DFT results

1. ramsdellite-type titanium(IV) oxide, (100) biaxial strain, ε = +1.2%: GFN1-xTB (tight binding) cell volume per atom 10 Å³ per atom [measured: unstrained TiO2 (Pnma): volume 11.43 Å³/atom (diffraction)]
2. Hf4Si2CN (P-3m1): r²SCAN cell volume per atom 15 Å³ per atom
3. In2Ga2PSbAs2 (Pm): WC cell volume per atom 27 Å³ per atom
4. Rb2PoCl6 (Fm-3m): r²SCAN+SOC cell volume per atom 31 Å³ per atom
5. ordered GaP0.25As0.5Sb0.25 (P-4m2): GFN1-xTB (tight binding) cell volume per atom 25 Å³ per atom
6. LuTeH (P-6m2): r²SCAN+D4 cell volume per atom 18 Å³ per atom
7. Co2Nb (Immm): optB88-vdW cell volume per atom 13 Å³ per atom [measured: Co2Nb (Fd-3m): volume 12.95 Å³/atom (diffraction)]
8. Ta (Im-3m), -1% biaxial strain in the (111) plane: GGA-PBEsol cell volume per atom 18 Å³ per atom [measured: unstrained Ta (Im-3m): volume 18.06 Å³/atom (diffraction)]
9. AlB2 (aluminium diboride) (P6/mmm): r²SCAN-L cell volume per atom 8 Å³ per atom
10. ordered In0.5Al0.5P0.25As0.75 (R3m): GFN1-xTB (tight binding) cell volume per atom 24 Å³ per atom
11. CuSi2P3 (Imm2): vdW-DF-cx cell volume per atom 18 Å³ per atom
12. Sc2B (P-3m1): HSE06+D3(BJ) cell volume per atom 20 Å³ per atom
13. Sn2Rh (I4/mcm): r²SCAN cell volume per atom 20 Å³ per atom [measured: volume 19.25 Å³/atom (diffraction)]
14. Rb3PSe4 (I-43m): r²SCAN cell volume per atom 35 Å³ per atom
15. Co2CaSi2 (I4/mmm): BEEF-vdW cell volume per atom 15 Å³ per atom
16. AgIr5 (P4/mmm): HSEsol cell volume per atom 14 Å³ per atom